First-principles data

Task: estimate the DFT-PBEsol result for NbV5 (space group Cmmm).
Answer: a 4.267 Å, lattice constant b 12.85 Å, cell parameter along the c axis 3.011 Å, density ρ 6.995 g cm⁻³ and mean nearest-neighbour distance 2.531 Å

Task: estimate the DFT-r2SCAN result for ordered LiMg0.5Zn0.5H3 (space group #146) (under an applied pressure of 6 GPa).
Answer: a 4.683 Å, cell parameter along the c axis 12.55 Å, density ρ 2.291 g cm⁻³, mean nearest-neighbour distance 1.788 Å, shortest Li–neighbor distance in the first coordination shell 1.809 Å and longest Li–X distance (X = first-shell neighbor) 1.974 Å

Task: estimate the DFT-r2SCAN result for Rb2SrSn2Se4 (space group C2/m).
Answer: a 18.09 Å, lattice constant b 4.250 Å, cell parameter along the c axis 8.858 Å, density ρ 4.487 g cm⁻³, mean nearest-neighbour distance 2.896 Å and angle β between the conventional lattice vectors a and c 118.1 °

Q: What does DFT-r2SCAN give for FePd2Cu (space group P4/mmm)?
A: The a is 2.766 Å, the cell parameter along the c axis is 7.066 Å, the density ρ is 10.20 g cm⁻³ and the mean nearest-neighbour distance is 2.633 Å.

Q: What does DFT-r2SCAN give for MoAl (space group #129)?
A: The a is 3.217 Å, the cell parameter along the c axis is 5.893 Å, the density ρ is 6.696 g cm⁻³ and the mean nearest-neighbour distance is 2.688 Å.

Q: What does DFT-r2SCAN give for Sc4Co (space group #2)?
A: The a is 3.220 Å, the lattice constant b is 5.917 Å, the cell parameter along the c axis is 5.920 Å, the density ρ is 3.795 g cm⁻³, the mean nearest-neighbour distance is 2.692 Å and the mean interatomic distance between cobalt and its 8 nearest neighbouring atoms is 2.693 Å.

Task: estimate the DFT-r2SCAN result for MgZnTe2 (space group Pmc21) (-2.4% biaxial strain in the (100) plane).
Answer: a 4.529 Å, lattice constant b 7.541 Å, cell parameter along the c axis 7.119 Å, density ρ 4.710 g cm⁻³, mean nearest-neighbour distance 2.669 Å and shortest Mg–neighbor distance in the first coordination shell 2.759 Å

Q: What does DFT-r2SCAN give for BaNi3 (space group #166) (uniaxial strain ∥ [0001]: -2%)?
A: The a is 4.091 Å, the cell parameter along the c axis is 15.63 Å, the density ρ is 6.892 g cm⁻³, the mean nearest-neighbour distance is 2.483 Å, the shortest Ba–neighbor distance in the first coordination shell is 2.818 Å and the longest Ba–X distance (X = first-shell neighbor) is 2.818 Å.

Task: estimate the DFT-r2SCAN result for CdPbGeO4 (space group #26) ((100) plane strained biaxially by +0.8%).
Answer: a 3.278 Å, lattice constant b 10.01 Å, cell parameter along the c axis 6.026 Å, density ρ 7.664 g cm⁻³, mean nearest-neighbour distance 2.095 Å and shortest Ge–neighbor distance in the first coordination shell 1.898 Å

Q: What does DFT-r2SCAN give for In4NAs3 (space group #38) ((001) plane strained biaxially by -1.5%)?
A: The a is 4.046 Å, the lattice constant b is 8.158 Å, the cell parameter along the c axis is 11.89 Å, the density ρ is 5.909 g cm⁻³, the mean nearest-neighbour distance is 2.404 Å and the shortest As–neighbor distance in the first coordination shell is 2.546 Å.

Task: estimate the DFT-r2SCAN result for Co4NiPtGa6 (space group #139).
Answer: a 3.887 Å, cell parameter along the c axis 19.35 Å, density ρ 10.32 g cm⁻³, mean nearest-neighbour distance 2.491 Å, shortest Ga–neighbor distance in the first coordination shell 2.461 Å and longest Ga–X distance (X = first-shell neighbor) 3.049 Å

Q: What does DFT-r2SCAN give for TiAgF6 (space group #2) ((001) plane strained biaxially by +1.5%)?
A: The a is 5.146 Å, the lattice constant b is 5.277 Å, the cell parameter along the c axis is 5.483 Å, the density ρ is 3.965 g cm⁻³, the mean nearest-neighbour distance is 1.899 Å and the shortest Ti–neighbor distance in the first coordination shell is 1.829 Å.
In experiments on TiAgF6 (P-1), a = 5.16, b = 5.161, c = 5.675 Å (powder, on the paper's own axes).

Q: What does DFT-HSE06 give for bismuth orthoniobate (space group #15) ((001) plane strained biaxially by -2%)?
A: The a is 7.002 Å, the lattice constant b is 11.02 Å, the cell parameter along the c axis is 5.055 Å, the density ρ is 7.892 g cm⁻³, the mean nearest-neighbour distance is 1.973 Å and the shortest Bi–neighbor distance in the first coordination shell is 2.333 Å.
When unstrained BiNbO4 (phase not stated) is measured, the density is 7.297 g/cm³ (from XRD lattice parameters).

Q: What does DFT-r2SCAN give for Zr2N (space group #141) ((001) plane strained biaxially by +4.5%)?
A: The a is 4.726 Å, the cell parameter along the c axis is 9.276 Å, the density ρ is 6.298 g cm⁻³, the mean nearest-neighbour distance is 2.189 Å, the shortest N–neighbor distance in the first coordination shell is 2.189 Å and the longest N–X distance (X = first-shell neighbor) is 2.367 Å.

Task: estimate the rVV10 result for LuHBr2 (space group #194).
Answer: a 3.759 Å, cell parameter along the c axis 13.96 Å, density ρ 6.528 g cm⁻³ and mean nearest-neighbour distance 2.535 Å

Q: What does DFT-r2SCAN give for Ta2CN (space group #156)?
A: The a is 3.251 Å, the cell parameter along the c axis is 5.886 Å, the density ρ is 11.95 g cm⁻³ and the mean nearest-neighbour distance is 2.036 Å.

Task: estimate the r2SCAN+D3(BJ) result for VSn2S3Se3 (space group #146) ((0001) plane strained biaxially by -1.2%).
Answer: a 6.332 Å, cell parameter along the c axis 17.70 Å, density ρ 5.039 g cm⁻³, mean nearest-neighbour distance 2.466 Å, shortest Se–neighbor distance in the first coordination shell 2.627 Å and longest Se–X distance (X = first-shell neighbor) 2.637 Å

Q: What does DFT-r2SCAN give for Ti2VAu (space group #131)?
A: The a is 5.004 Å, the cell parameter along the c axis is 4.982 Å, the density ρ is 9.149 g cm⁻³ and the mean nearest-neighbour distance is 2.551 Å.

Task: estimate the DFT-r2SCAN result for hexagonal-diamond germanium ((0001) plane strained biaxially by +1.6%).
Answer: a 4.059 Å, cell parameter along the c axis 6.569 Å, density ρ 5.147 g cm⁻³, mean nearest-neighbour distance 2.473 Å, shortest Ge–neighbor distance in the first coordination shell 2.473 Å and longest Ge–X distance (X = first-shell neighbor) 2.480 Å
Measurements on Ge (P63/mmc) find a = 3.986, c = 6.577 Å (nanostructure, synchrotron X-ray diffraction). Measurements on unstrained Ge (fcc, Fd-3m) find a density of 5.32 g/cm³ (293 K).

Q: What does DFT-r2SCAN give for zinc molybdenum oxide (space group #88) (under an applied pressure of 12 GPa)?
A: The a is 4.752 Å, the cell parameter along the c axis is 10.67 Å, the density ρ is 6.213 g cm⁻³, the mean nearest-neighbour distance is 1.824 Å, the shortest O–neighbor distance in the first coordination shell is 1.786 Å and the longest O–X distance (X = first-shell neighbor) is 1.786 Å.
In the lab, ZnMoO4 (P-1) at ambient pressure shows a density of 4.34 g/cm³.

Q: What does DFT-r2SCAN give for NiCu2 (space group P-3m1) (+2.25% uniaxial strain along [11-20])?
A: The a is 2.489 Å, the cell parameter along the c axis is 6.117 Å, the density ρ is 9.258 g cm⁻³, the mean nearest-neighbour distance is 2.483 Å, the shortest Ni–neighbor distance in the first coordination shell is 2.483 Å and the longest Ni–X distance (X = first-shell neighbor) is 2.549 Å.

Q: What does DFT-HSE06 give for ordered In1.5Al0.5O3 (space group #187)?
A: The a is 3.412 Å, the cell parameter along the c axis is 12.09 Å, the density ρ is 6.368 g cm⁻³, the mean nearest-neighbour distance is 2.020 Å, the shortest Al–neighbor distance in the first coordination shell is 1.834 Å and the longest Al–X distance (X = first-shell neighbor) is 1.970 Å.

Q: What does DFT-HSE06 give for RbPbSbCl6 (space group #149)?
A: The a is 7.302 Å, the cell parameter along the c axis is 7.152 Å, the density ρ is 3.154 g cm⁻³, the mean nearest-neighbour distance is 2.774 Å and the mean interatomic distance between chlorine and its 2 nearest neighbouring atoms is 2.789 Å.

Q: What does DFT-r2SCAN give for VMnAs (space group P4/nmm)?
A: The a is 3.697 Å, the cell parameter along the c axis is 6.537 Å, the density ρ is 6.721 g cm⁻³ and the mean nearest-neighbour distance is 2.558 Å.
In experiments on it, a = 3.722, c = 6.483 Å (diffraction).